First-principles data

Calculations on ScO2 (scandium dioxide) (space group P-1) (+3% [001] uniaxial strain) with HSE03 yield a volume of 11.0 Å³ per atom.
Calculations on TaGe2 (space group P6222) with OFR2 yield a volume of 15.9 Å³ per atom. Measurements on it find a volume of 15.79 Å³/atom (diffraction).
Calculations on In4AsBi3 (space group P-43m) with SG4 yield a volume of 35.2 Å³ per atom.
Calculations on PbO2 (lead dioxide) (space group C2/m) (at p = 12 GPa) with AM05 yield a volume of 11.8 Å³ per atom. In the lab, PbO2 (P42/mnm) at ambient pressure shows a volume of 13.88 Å³/atom (diffraction).
Calculations on TiPd (space group P2_1/m) with HSE06 hybrid DFT yield a volume of 15.4 Å³ per atom. Measurements on TiPd (Pm-3m) find a volume of 16.08 Å³/atom (diffraction).
With BEEF-vdW, we obtain for RbGaTe2 (space group I4/mcm) a volume of 36.9 Å³ per atom.
Calculations on Pb3GeS4 (space group Amm2) with MACE-MPA-0 (machine-learned potential) yield a volume of 26.2 Å³ per atom.
With PET-MAD-S 1.6+D3(BJ) (machine-learned potential), we obtain for CsK2I3 (space group P-3m1) a volume of 46.9 Å³ per atom.
Calculations on YTaGa (space group P4/nmm) with DFT (PBEsol) yield a volume of 21.1 Å³ per atom.
With DFT (PBEsol), we obtain for Ga3AsN2 (space group I-4m2) a volume of 14.5 Å³ per atom.
Calculations on CaMg2Ag3 (space group P4/mmm) with r2SCAN meta-GGA yield a volume of 20.3 Å³ per atom.
Calculations on CrTe2 (chromium ditelluride) (space group Pa-3) with HSE06 hybrid DFT (remark: doubtful) yield a volume of 26.7 Å³ per atom.